DFT results

Q: What does r2SCAN+rVV10 give for TlGaSb2 (space group P4/mmm)?
A: The near-Fermi-level density of states (DOS, window half-width ≈ 0.2 eV) is 0.459 states/eV per atom.

Q: What does DFT (LDA) give for monoclinic Se4SnZr (space group P2/m) (remark: doubtful: the k-mesh, or the interpolation on it, may be too coarse)?
A: The near-Fermi-level density of states (DOS, window half-width ≈ 0.2 eV) is 0.262 states/eV per atom.

Task: estimate the DFT-PBEsol result for trigonal Co4FeNi (space group P3m1) (+1% biaxial strain in the (0001) plane).
Answer: ε_zz (z normal to the (0001) plane) -0.538 %

Task: estimate the DFT (LDA) result for AsIn (+1.5% uniaxial strain along [111], other dimensions held) (remark: without LO-TO splitting).
Answer: highest-frequency Γ mode without LO–TO splitting 211 1/cm
In the lab, unstrained AsIn (F-43m) shows a highest zone-centre phonon of 215 cm⁻¹ (polycrystal, far-infrared reflectivity).

Task: estimate the DFT-PBEsol result for rhombohedral ordered Sc0.75In0.25N (space group R-3m) (-3% uniaxial strain along [0001]).
Answer: a-axis length 3.228 Å, unit-cell edge length c 30.16 Å, ρ 5.596 g/cm3, average distance from each atom to its closest neighbor 2.234 Å, shortest N–X distance (X in the first shell) 2.214 Å and maximum first-shell bond length around nitrogen 2.290 Å

Task: estimate the AM05 result for tetragonal AlLa2O6Y (space group P4/mmm) (remark: doubtful).
Answer: hole effective mass (harmonic mean over directions) 0.683 m₀

Task: estimate the DFT-PBE result for orthorhombic Co3Ga9Lu2 (space group Cmcm).
Answer: atomic volume 15.5 Å³ per atom

Q: What does EAM (force field) give for cubic FeNi6Pt (space group Fm-3m) (-0.75% biaxial strain in the (001) plane)?
A: The strain energy is 0.716 meV atom⁻¹ and the mean in-plane stress (negative in compression) is -1.414 GPa.

Q: What does DFT-PBEsol give for monoclinic Ge3Si2Sn (space group Cm) (Cm order with 50% unlike pairs)?
A: The formation energy per atom is 0.06 eV atom⁻¹.

Q: What does DFT-PBEsol give for monoclinic Co3Ni3Pt2 (space group Pm)?
A: The net magnetization is 0.95 μB/atom.

Task: estimate the DFT-PBE result for tetragonal Co4MnNi3 (space group P-4m2) (remark: doubtful: the average over energy may be far from the value at the Fermi level itself, and can even change the other way).
Answer: near-Fermi-level density of states (DOS, window half-width ≈ 0.2 eV) 1.075 states/eV per atom

Task: estimate the DFT-r2SCAN result for rhombohedral FeO3V (space group R3c) (-1.5% biaxial strain in the (0001) plane).
Answer: calculated E_gap 0.00 eV

Task: estimate the DFT-PBE result for tetragonal ordered Ge0.5Si0.5O2 (space group I-4) (+2.4% biaxial strain in the (110) plane) (remark: doubtful).
Answer: hole effective mass (harmonic mean over directions) 4.325 m₀

Q: What does GW (G₀W₀@PBEsol) give for Mg3CdS4 (space group P-43m)?
A: The calculated E_gap is 4.06 eV.

Q: What does DFT-PBEsol give for monoclinic ordered PbS0.5Se0.5 (space group C2/m) (remark: doubtful)?
A: The hole effective mass (harmonic mean over directions) is 0.120 m₀.

Q: What does DFT-PBE give for tetragonal AgAlIrPt (space group P4mm)?
A: The direction-averaged resistivity scaling figure of merit (ρ_0λ) is 9.105 10⁻¹⁶ Ω m², the ρλ perpendicular to the c-axis is 7.505 10⁻¹⁶ Ω m², the ρλ along the c-axis is 15.87 10⁻¹⁶ Ω m², the VRH Poisson's ratio is 0.348, the v_L (polycrystal) is 4.098 km/s and the aggregate shear-wave velocity V_S is 1.976 km/s.

Q: What does SevenNet-l3i5 (machine-learned potential) give for monoclinic Br6K2Sn (remark: doubtful: it relaxed to a cell whose proportions differ from the given one's by over 8%)?
A: The atomic volume is 37.0 Å³ per atom.

Q: What does GW (G₀W₀@PBEsol) give for 4H-CSi (space group P6_3mc) (+1.5% biaxial strain in the (0001) plane)?
A: The calculated E_gap is 3.09 eV.
Measurements on unstrained CSi (4H, P63mc) find a band gap of 3.26 eV (300 K).

Task: estimate the DFT-r2SCAN result for HfZr5N6 (space group C2/m) (+1.5% biaxial strain in the (010) plane).
Answer: maximum first-shell bond length around hafnium 2.275 Å and ε_zz (z normal to the (010) plane) -0.999 %

Task: estimate the rVV10 result for NiCu2Al (space group F-43m).
Answer: near-Fermi-level density of states (DOS, window half-width ≈ 0.2 eV) 0.417 states/eV per atom and average v_F 7.908 10⁵ m/s

Q: What does MEAM (force field) give for α′-CoFe (at 3 GPa) (remark: without LO-TO splitting)?
A: The highest-frequency Γ mode without LO–TO splitting is 294 1/cm.

Q: What does PET-OMat-S (machine-learned potential) give for Cu2CdSnO4 (space group P-3m1) (+0.75% biaxial strain in the (0001) plane)?
A: The atomic volume is 15.3 Å³ per atom.

Q: What does RPBE give for rhombohedral ordered Cs0.75Rb1.25O (space group R3m) (remark: doubtful: it includes the strain energy of another functional's geometry)?
A: The formation energy per atom is -0.76 eV atom⁻¹.

Task: estimate the WC result for CaCu5-type LaNi5 (space group P6/mmm) (at 16 GPa) (remark: doubtful: the smearing may have much effect on the result).
Answer: largest on-site spin moment 0.000 μ_B

Task: estimate the PBEsol+U result for cubic BaMnO6SrW (space group F-43m) (at 12 GPa).
Answer: largest on-site spin moment 4.157 μ_B

Task: estimate the DFT-PBE result for hexagonal HfN2Nb (space group P-6m2) (+1.5% biaxial strain in the (0001) plane).
Answer: ε_zz (z normal to the (0001) plane) -0.783 %

Q: What does DFT-PBEsol give for rhombohedral C2TaZr (space group R-3m) (+2.4% uniaxial strain along [0001])?
A: The a-axis length is 3.190 Å, the unit-cell edge length c is 16.18 Å, the ρ is 10.35 g/cm3, the average distance from each atom to its closest neighbor is 2.261 Å, the shortest Zr–X distance (X in the first shell) is 2.328 Å and the maximum first-shell bond length around zirconium is 2.328 Å.

Task: estimate the r2SCAN+rVV10 result for trigonal Hf2Se8VZr (space group P-3m1).
Answer: near-Fermi-level density of states (DOS, window half-width ≈ 0.4 eV) 0.246 states/eV per atom, spin polarization near E_F 64.52 % and largest on-site spin moment 1.522 μ_B

Task: estimate the LAK result for orthorhombic Si2WZr (space group Pmc2_1) (on the lattice of WTiSi2).
Answer: calculated E_gap 0.00 eV

Task: estimate the MACE-MPA-0 (machine-learned potential) result for cubic Ag6AsO8Sb (space group P23).
Answer: atomic volume 15.7 Å³ per atom

Q: What does PBE+U give for monoclinic Cs2Mn2O5Rb4 (space group C2/m)?
A: The formation energy per atom is -1.46 eV atom⁻¹.

Task: estimate the DFT-PBEsol result for trigonal ordered Cd0.5Zn0.5O (space group P3m1) (-1.5% biaxial strain in the (0001) plane, other dimensions held).
Answer: average distance from each atom to its closest neighbor 2.032 Å, shortest Cd–X distance (X in the first shell) 2.146 Å and maximum first-shell bond length around cadmium 2.180 Å